Calculated properties

tetragonal AlTiC2 [P4/mmm, no. 123]; revTPSS; volume: 10.0 Å³ per atom
rhombohedral tungsten disulfide; rev-vdW-DF2; volume: 18.0 Å³ per atom [measured: volume 17.74 Å³/atom (diffraction)]
tetragonal SnIn2CdN4 [I-42m, no. 121]; hybrid DFT (HSE06); volume: 15.5 Å³ per atom
rhombohedral In3BAsSb3 [R3m, no. 160]; r²SCAN+SOC; volume: 29.2 Å³ per atom